DFT results

Calculations on Cd3Hg2Se5 [#44] with BEEF-vdW yield a calculated electronic band gap of 0.00 eV. Calculations on NbWRuNi5 [Pmm2] (-1% biaxial strain in the (001) plane) with r2SCAN yield a longest center-to-vertex distance in the Ni coordination polyhedron of 2.661 Å and a relative change in the (001) interplanar spacing of 1.235 %. Calculations on AsFe4La2N2P [#38] (moments aligned ferromagnetically) with HSE06 (remark: doubtful: it relaxed to a cell whose proportions differ from the given one's by over 8%) yield an atomic volume of 15.7 A^3/atom. Calculations on Co2FeSi [#225] with LDA yield a net magnetic moment μ of 1.19 μ_B/atom. Experimentally, it has a saturation moment per atom of 1.5 μB (Heusler L2_1, low temperature magnetometry). Calculations on HfLu2O6Sr [#148] (under biaxial strain of +2% in the (0001) plane) with r2SCAN yield an electron effective mass of 0.46 m₀. Calculations on CrB-type BNb (under biaxial strain of +3% in the (010) plane) with r2SCAN-L yield a density of electronic states g(E) within roughly 0.2 eV on either side of the Fermi level of 0.240 states/eV per atom, a Fermi velocity averaged over the Fermi surface of 5.249 10⁵ m/s, a strain-induced change in total energy of 36.05 meV atom⁻¹ and an average in-plane stress (tensile positive) of 16.41 GPa. Calculations on Al4GaP5 [#119] (at the lattice parameters of GaAl4As5) with vdW-DF-C09 (remark: doubtful) yield an electron effective mass of 0.35 m₀. Calculations on wurtz-stannite Cu2MgS4Si (under biaxial strain of -0.5% in the (001) plane) with r2SCAN0 yield a calculated electronic band gap of 4.11 eV. As measured, unstrained Cu2MgS4Si (Pmn21) has a band gap of 3.2 eV (powder, UV/Vis/NIR diffuse reflectance). With v2-sregTM, we obtain for Al2Co3Cu [#156] (at a pressure of 4.5 GPa) a density of electronic states g(E) within roughly 0.2 eV on either side of the Fermi level of 0.644 states/eV per atom, a spin polarization near the Fermi level of -34.64 % and a largest local magnetic moment (spin contribution) of 1.441 Bohr magnetons. Calculations on Hg5Mg2Se7 [R-3m] with SevenNet-l3i5 (machine-learned potential) yield a heat of formation of -0.36 eV per atom. With PBEsol, we obtain for Cu2GeS2Te2Zn [#5] (under biaxial strain of +2.4% in the (001) plane) an atomic volume of 22.6 A^3/atom. Calculations on O8SiSrV2 [#164] with r2SCAN (remark: doubtful: the cell's symmetry or starting geometry may have kept it from a lower structure) yield a hole effective mass (harmonic mean over directions) of 1.790 m₀. Calculations on PdSiZr [#186] with r2SCAN yield a bulk modulus B0 of 155 GPa. With PET-OMat-S (machine-learned potential), we obtain for As6B4GaIn [#8] (-1% strain applied along the [001] axis) an atomic volume of 17.3 A^3/atom. With r2SCAN, we obtain for AgPd2Sr2 [#15] an atomic volume of 24.4 A^3/atom. With r2SCAN, we obtain for As4Pd4Zr3 [#121] a heat of formation of -0.83 eV per atom. With r2SCAN, we obtain for NaCaHfNbO6 [F-43m] (on the lattice of NaSrHfNbO6) an electron effective mass of 0.53 m₀. Calculations on NbAg8 [I4/mmm] with r2SCAN yield an atomic volume of 17.4 A^3/atom. With HSE06, we obtain for Au2NaRb3Sb2 [#6] a calculated electronic band gap of 1.29 eV. Calculations on Au3In2Pd2 [#12] with HSE06 yield a lowest optical-branch frequency at the BZ center (negative for an imaginary mode) of 54.82 cm⁻¹. With r2SCAN, we obtain for V2PdNi3 [P4/mmm] a heat of formation of -0.11 eV per atom. With PBEsol+DMFT, we obtain for AlNi2PtSc4 [#166] (under biaxial strain of -0.5% in the (0001) plane) a largest paramagnetic-state d-shell local moment at long times of 0.103 Bohr magnetons, an instantaneous d-shell moment (maximum over sites) of 1.020 Bohr magnetons and a m*/m_band of 1.146. With PBEsol+SOC, we obtain for Au2Ba [#191] (at the lattice parameters of BaGe2) a density of electronic states g(E) within roughly 0.2 eV on either side of the Fermi level of 0.492 states/eV per atom. With r2SCAN0, we obtain for CuF4Ge [#15] a calculated electronic band gap of 4.88 eV. Calculations on AlC2Cr2Ti [#194] (+2% strain applied along the [0001] axis) with HSE06 yield a net magnetic moment μ of 0.74 μ_B/atom. Calculations on AgAlCd2Se4 [#8] (-1.5% strain applied along the [100] axis) with HSE06 yield an atomic volume of 26.8 A^3/atom. Calculations on B2BaGa2S7 [#155] with SCAN0 yield a calculated electronic band gap of 3.82 eV. Calculations on Cd3Be2S5 [Imm2] with TASK yield an electron effective mass of 0.28 m₀. Calculations on BaNa6Sb [#166] with r2SCAN yield a density of electronic states g(E) within roughly 0.2 eV on either side of the Fermi level of 0.498 states/eV per atom. With HSE06@PBE, we obtain for eitelite C2MgNa2O6 a calculated electronic band gap of 6.66 eV. Calculations on CdN2Si [#166] with LDA yield a density of electronic states g(E) within roughly 0.2 eV on either side of the Fermi level of 0.205 states/eV per atom and a Fermi velocity averaged over the Fermi surface of 2.391 10⁵ m/s. With rVV10, we obtain for C14H14Cl2N2OZn [P-1] (remark: doubtful: the cell isn't fully relaxed) a hole effective mass (harmonic mean over directions) of 2.003 m₀.